DFT results

matlockite-type BaFBr [P4/nmm]
functional: DFT (PBE)
cell volume per atom: 26.1 A^3/atom
lab value: volume 25.20 Å³/atom (diffraction)